Computed values

PBE+D3(BJ) gives GeCrTe3 (R-3) an atomic volume of 26 A^3/atom. When it is measured, the volume is 27.36 Å³/atom (270 K, diffraction).

DFT (LDA) predicts that CoAl (R-3m) has an atomic volume of 11 A^3/atom.

PET-OMAD-S (machine-learned potential) predicts that rock-salt MgSe has an atomic volume of 20 A^3/atom.

DFT-r2SCAN predicts that Sc2CN (P4/mmm) has an atomic volume of 12 A^3/atom.

DFT-PBEsol predicts that Ca3Hg2 (P4/mbm) has an atomic volume of 29 A^3/atom.

DFT-PBE gives ScGaO3 (Pnma) an atomic volume of 10 A^3/atom.

DFT-PBEsol gives Cs2PtH3F3 (Fmm2) an atomic volume of 19 A^3/atom.

BLYP predicts that Y2AlGaO6 (R-3) has an atomic volume of 11 A^3/atom.

SevenNet-l3i5 (machine-learned potential) predicts that Fe3C2 (I4/mmm) (remark: doubtful: it relaxed to a cell whose proportions differ from the given one's by over 8%) has an atomic volume of 9 A^3/atom.

DFT-PBEsol predicts that Os (P63/mmc) has an atomic volume of 14 A^3/atom. Experiment gives it a volume of 13.98 Å³/atom (diffraction).

MACE-MPA-0 (machine-learned potential) predicts that Al5Ga3N8 (P-4) has an atomic volume of 11 A^3/atom.

rev-vdW-DF2 gives GeSb2Se2Te2 (R3m) an atomic volume of 28 A^3/atom.

optB88-vdW gives Ga5SbP3As (P1) an atomic volume of 23 A^3/atom.

DFT (LDA) gives RuNi (C2/m) an atomic volume of 12 A^3/atom.

rVV10 predicts that NbMoS4 (Cm) has an atomic volume of 19 A^3/atom.

PBE+D3 gives InGa2AlO6 (R3) an atomic volume of 10 A^3/atom.

DFT-PBEsol predicts that fluorite-type MgF2 (Fm-3m) has an atomic volume of 10 A^3/atom. In experiments on MgF2 (P42/mnm), the volume is 10.87 Å³/atom (diffraction).

DFT-PBEsol predicts that Sn3Ge5 (P-43m) has an atomic volume of 27 A^3/atom.

MACE-MPA-0 (machine-learned potential) predicts that Mg4SnSi3N8 (P3m1) has an atomic volume of 12 A^3/atom.

DFT-PBEsol gives gamma-SnF2 an atomic volume of 18 A^3/atom. Experimentally, SnF2 (P212121) has a volume of 18.11 Å³/atom (diffraction).

DFT-r2SCAN predicts that AgHgAsS3 (Cc) has an atomic volume of 23 A^3/atom. As measured, AgHgAsS3 (Cc) has a volume of 21.86 Å³/atom (diffraction).

DFT-PBEsol gives CdZrN2 (R-3m) an atomic volume of 13 A^3/atom.

DFT-PBEsol predicts that Bi2O2Se (I4/mmm) has an atomic volume of 18 A^3/atom. Experiment gives Bi2O2Se (I4/mmm) a volume of 18.49 Å³/atom (diffraction).

optB88-vdW gives GaP an atomic volume of 21 A^3/atom. In experiments on it, the volume is 20.24 Å³/atom (diffraction).